Computed values

CoPS in No. 14, (0 1 0) surface, 13.4 Å film | r2SCAN+rVV10 | calculated minimum direct band gap 0.350 eV
Mg2HgZnS4 in P3m1, (11-20) surface, 6.0 Å film | HSE06 | calculated minimum direct band gap 3.175 eV
Ba2SrS3, (100) surface slab, about 11 Å thick ({110} on the underlying cubic axes), with Ra for the outermost Ba | HISS | calculated minimum direct band gap 2.965 eV
ordered Cd0.5Zn0.5S in No. 33, (1 1 0) surface, 10.3 Å film | vdW-DF2 | calculated minimum direct band gap 1.455 eV
RbNaHg2Br6 in R-3, (11-20) surface, 14.2 Å film | vdW-DF2 (remark: doubtful: the cells may differ in a second way, such as a distortion that only some of them made, so their differences needn't come from the stated change) | calculated minimum direct band gap 2.257 eV
ordered Sc0.5Ga0.5N in No. 8, (0 1 0) surface, 6.7 Å film | PBEsol | calculated minimum direct band gap 1.726 eV
PbSnS2 in No. 12, (0 1 0) surface, 8.2 Å film | PBEsol | calculated minimum direct band gap 1.318 eV
α-UO3 in No. 164, (10-10) surface, 13.0 Å film | r2SCAN+D3(BJ) | calculated minimum direct band gap 1.995 eV; vs experiment: bulk UO3 (P21): band gap = 2.17 eV (experimental value quoted from Idriss)